First-principles data

We ran HISS on Ru2CoAl2 in I4/mmm, No. 139 and found that its computed VBM–CBM gap is 0.00 eV.

When the (001) surface of HfPtGe in Pnma (15.3 Å film) is calculated with r2SCAN+rVV10, the computed VBM–CBM gap is 0.00 eV.

We ran r²SCAN on Y2HfN3 in P-3m1 and found that its computed VBM–CBM gap is 0.00 eV.

We ran HSE on the (010) face of gallium niobate in P2/c, No. 13 (slab thickness = 5.6 Å) (remark: doubtful: the cells may differ in a second way, such as a distortion that only some of them made, so their differences needn't come from the stated change) and found that its computed VBM–CBM gap is 5.32 eV.

When ordered Zn0.5Cd0.5SbTe2Cl in C2/m, No. 12 is calculated with HSE, the computed VBM–CBM gap is 1.41 eV.

We ran N12 on the (100) face of Y4AsTe3 in I4/mmm, No. 139 (slab thickness = 9.0 Å) and found that its computed VBM–CBM gap is 0.00 eV.

We ran HSEsol on the (100) face of Fe2Pt3 in Fdd2, No. 43 (slab thickness = 4.6 Å) and found that its computed VBM–CBM gap is 0.00 eV.

We ran HSE on the (110) face of Ta4Mo5 in I4/mmm, No. 139 (slab thickness = 20.3 Å) and found that its computed VBM–CBM gap is 0.00 eV.

We ran HSE on the (110) face of Pd2Au2Ag3 in C2/m, No. 12 (slab thickness = 11.0 Å) and found that its computed VBM–CBM gap is 0.00 eV.

When the (110) surface of RbTlS in C2/m (12.6 Å film) is calculated with HISS, the computed VBM–CBM gap is 2.09 eV.

We ran HSE on the (010) face of Bi3InS6 in P21/m, No. 11 (slab thickness = 4.0 Å) and found that its computed VBM–CBM gap is 2.18 eV.

We ran HSE on the (11-20) face of CaHgBr2 in R-3m, No. 166 (slab thickness = 18.7 Å) (remark: doubtful: the result may owe much to the strain of another method's geometry) and found that its computed VBM–CBM gap is 2.03 eV.

We ran HSE on Fr3HF2 in P-3m1, No. 164 and found that its computed VBM–CBM gap is 3.51 eV.

When Heusler Rh2NiSn is calculated with GGA-PBEsol, the computed VBM–CBM gap is 0.00 eV.

When a (101) film of RhAu4 (film thickness ~10 Å, {531}-oriented with respect to the parent cubic axes, Pt in place of the outermost Au) is calculated with HISS+SOC, the computed VBM–CBM gap is 0.00 eV.

When the (100) face of BeCd3Te4 in I-42m, No. 121 (slab thickness = 9.4 Å) is calculated with HSE, the computed VBM–CBM gap is 1.34 eV.

We ran rVV10 on a sheet of NbSn2S6 in P-31m, No. 162 (thickness 1 layer) and found that its computed VBM–CBM gap is 0.00 eV.

We ran GGA-PBEsol on the (110) face of Mg2TaN3 in C2/c, No. 15 (slab thickness = 9.9 Å) and found that its computed VBM–CBM gap is 1.90 eV.

When the (110) face of La4AgAl in P4/mmm, No. 123 (slab thickness = 10.9 Å) is calculated with LDA, the computed VBM–CBM gap is 0.00 eV.

When the (11-20) face of ordered Mg0.5Cd0.5S0.5Se0.5 in P3m1, No. 156 (slab thickness = 10.4 Å) is calculated with HSE, the computed VBM–CBM gap is 3.16 eV.

When ordered Cd0.75Zn0.25S0.75Se0.25 in Pmm2, No. 25 is calculated with r²SCAN, the computed VBM–CBM gap is 1.46 eV.

We ran r²SCAN on the (11-20) face of CdAlSbS in R3m, No. 160 (slab thickness = 6.4 Å) and found that its computed VBM–CBM gap is 1.42 eV.

When a (111) film of YSn3 (about 11 Å thick, with palladium in place of the outermost tin) is calculated with r²SCAN, the computed VBM–CBM gap is 0.00 eV.

When MnPt4Ni5 in P4/m, No. 83 is calculated with PBEsol+DMFT, the computed VBM–CBM gap is 0.00 eV.

We ran HSE on the (001) face of LaIrGe in P213, No. 198 (slab thickness = 12.9 Å) and found that its computed VBM–CBM gap is 0.00 eV. In experiments on bulk LaIrGe (tI12 (LaPtSi), I41md), the band gap is 0 eV (a metal, no gap).

We ran DD-r2SCANH on BN in P-6m2 and found that its computed VBM–CBM gap is 6.66 eV. In the lab, BN (P-6m2) shows an optical gap of 6.04 eV (deep-UV cryogenic micro-photoluminescence of the exciton).

When ordered Sr1.5Ca0.5ScAg4Ge3 in Fmm2, No. 42 is calculated with r²SCAN, the computed VBM–CBM gap is 0.00 eV.

We ran r2SCAN+D3(BJ) on ordered Hf0.5Zr0.5SeTe0.75S0.25 in Cm, No. 8 and found that its computed VBM–CBM gap is 0.00 eV.

We ran HSE on the (010) face of orthorhombic silver gallium sulfide (slab thickness = 11.9 Å) and found that its computed VBM–CBM gap is 2.71 eV. When AgGaS2 (Pna21) is measured, the band gap is 2.7 eV (nanostructure, 295 K, optical absorption).

When the (11-20) face of PdNiCuIn2 in P3m1, No. 156 (slab thickness = 6.4 Å) is calculated with GGA-PBEsol, the computed VBM–CBM gap is 0.00 eV.

When the (110) face of TiPdZn2 in F-43m, No. 216 (slab thickness = 6.5 Å) is calculated with HSE, the computed VBM–CBM gap is 0.00 eV.

When the (100) face of FrGaSSe in P-1, No. 2 (slab thickness = 16.6 Å) is calculated with HLE16, the computed VBM–CBM gap is 3.14 eV.